Computed values

At the r²SCAN level, Hf2Zr4Pb2SnC4 (R3m) shows a crystallographic density Dx of 9.51 g/cm³, a formation energy with respect to competing phases of 34 meV atom⁻¹, a cohesive energy (E_coh) of 6.57 eV atom⁻¹ and a total density of states (TDOS) at EF of 0.33 per eV per atom. According to r2SCANh, Sr3WN4 (Pmn2_1) has a mean atomic volume of 19.3 Å3/atom. According to r²SCAN, Fe5Ge4 (I4/m) has a formation energy of 0.08 eV atom⁻¹. According to r2SCAN+rVV10, CsRb3MgI6 (R-3c) has a bulk modulus B0 of 13 GPa. At the HSEsol level, Ca7Zn16SiSb16 (C2/m) shows a net magnetization of 0.00 μ_B/atom. At the r²SCAN level, LiBeAlSi3As6 (P2_1) shows a mean atomic volume of 20.7 Å3/atom. According to r2SCAN+rVV10, Rb2ScHfO3N (Pmm2) has a bulk modulus B0 of 113 GPa. At the derived from HSE06, and from the study of self-trapping (r2SCAN+rVV10, with the carrier's self-interaction removed), with any spin-orbit correction level, Cs8(SH)4(SeH)3F (Pm) shows a theoretical band gap (including any spin-orbit correction) minus the self-trapped hole level depth of 1.51 eV. At the r²SCAN level, In2TiO3 (Pnma) shows a bulk modulus B0 of 35 GPa. According to r²SCAN, AcCo2Si2 (P4/nmm) has a net magnetization of 0.00 μ_B/atom. At the r²SCAN level, a Ba6Hf4Nb4O19(001) slab (I4/mmm) shows a γ_surf of 0.57 J/m^2. At the r²SCAN level, the (11-21) surface of Lu2PtSi3 (P6/mmm) shows a γ_surf of 1.46 J/m^2. According to r²SCAN, Ta7CuC8 (Fm-3m) (no spin) has a mean atomic volume of 11.1 Å3/atom. According to r2SCAN+U, NaBiTi2O6 (Pmc2_1) has a crystallographic density Dx of 6.07 g/cm³ and a formation energy with respect to competing phases of -1 meV atom⁻¹. As measured, Na0.5Bi0.5TiO3 (alloy, rhombohedral perovskite, R3c) has a density of 6.01 g/cm³ (ceramic, X-ray density, powder XRD Rietveld). At the HSE06 level, Sn3GeW4O16 (R3) shows a theoretical Eg (direct) of 4.93 eV, a crystallographic density Dx of 5.32 g/cm³ and a formation energy with respect to competing phases of 23 meV atom⁻¹. According to r2SCAN+rVV10, ScSbO4 (P2/c) has a mean atomic volume of 11.6 Å3/atom. According to r²SCAN, the (10-11) surface of Ga13SbAs7P7 (R3) (remark: may be polar) has a γ_surf of 0.67 J/m^2. At the HSE06 level, Pb2InTe2I (Cmcm) (remark: without spin-orbit coupling) shows a theoretical E_gap of 0.45 eV. According to r²SCAN, V2W3Hg (P4/nmm) has a formation energy of 0.03 eV atom⁻¹. According to r2SCAN+U, SrV2O(PO4)2 (Pnma) has a bulk modulus B0 of 100 GPa. According to r2SCAN+rVV10, CuCd2GaTe4 (I-42m) has a net magnetization of 0.00 μ_B/atom. According to r²SCAN, KSc8Co6Te2 (P4/mmm) has a crystallographic density Dx of 4.81 g/cm³, a formation energy with respect to competing phases of 2 meV atom⁻¹, a cohesive energy (E_coh) of 4.44 eV atom⁻¹ and a total density of states (TDOS) at EF of 0.34 per eV per atom. According to evGW0 from r2SCAN, AlN (F-43m) has a minimum direct band gap (evGW0) of 6.49 eV. When AlN (F-43m) is measured, the smallest direct gap is 5.93 eV (film, spectroscopic ellipsometry). At the r²SCAN level, NaBa4Lu3H6O6 (R-3) shows a mean atomic volume of 17.2 Å3/atom. At the r2SCANh level, CuTiS2 (R3m) shows a net magnetization of 0.00 μ_B/atom. According to r²SCAN, Pr6Pt4Sn3 (I4/mcm) has a bulk modulus B0 of 60 GPa. According to HSE06, Li2CaO2 (P-3m1) has a theoretical Eg (direct) of 6.64 eV. At the PBEsol ΔSCF level, LaYB2O6 (P-1) (site: La1) shows a Stokes shift energy of trivalent cerium of 0.14 eV. At the HSE06+D3 level, CuI (Pnma) shows a formation energy of -0.25 eV atom⁻¹. In the lab, CuI (F-43m) shows a formation enthalpy of -67.8 kJ/mol (298.15 K). According to r2SCAN+U, FeGeO3 (P1) has a bulk modulus B0 of 197 GPa. In the lab, FeGeO3 (phase not stated) shows a bulk modulus of 90 GPa. According to r²SCAN, Mn2CoAs3 (P-3m1) has a formation energy of -0.37 eV atom⁻¹. According to r²SCAN, black dioptase (CuSiO3) has a formation energy of -2.07 eV atom⁻¹.